First-principles data

When cubic Ba₄Bi₃NiO₁₂ (#229) is calculated with r²SCAN+U, the atomic volume is 15.3 Å³ per atom.
When MgZr4Cu (P4/mmm) is calculated with r2SCAN, the atomic volume is 21.3 Å³ per atom.
When orthorhombic Ca₄AuGa₃ (#25) is calculated with r2SCAN, the atomic volume is 25.9 Å³ per atom.
We ran r2SCAN on monoclinic Mg₄NiGa (#15) and found that its atomic volume is 18.9 Å³ per atom.
We ran r²SCAN+U on monoclinic Ca₂GdMoO₆ (#14) and found that its atomic volume is 13.2 Å³ per atom.
When tetragonal Ti₄Ru₅Zn (#123) is calculated with r2SCAN, the atomic volume is 14.2 Å³ per atom.
We ran r2SCAN on MoPt6Ag (P4/mmm) and found that its atomic volume is 15.4 Å³ per atom.
When monoclinic Ag₇Zn₄Al (#12) is calculated with r2SCAN, the atomic volume is 15.9 Å³ per atom.
When orthorhombic KSn₃As₃ (#62) is calculated with r²SCAN+rVV10, the atomic volume is 29.0 Å³ per atom.
When triclinic C₅H₆ClN₃O₂ (#2) is calculated with r²SCAN+rVV10, the atomic volume is 9.9 Å³ per atom. In the lab, it shows a volume of 10.45 Å³/atom (100 K, diffraction).
When C6H18AsCl2NSi2 (P-1) is calculated with r²SCAN+rVV10, the atomic volume is 11.1 Å³ per atom. As measured, it has a volume of 11.81 Å³/atom (173 K, diffraction).
We ran r2SCAN on cubic uranium dodecaboride (#225) and found that its atomic volume is 8.0 Å³ per atom. In the lab, it shows a volume of 8.01 Å³/atom (diffraction).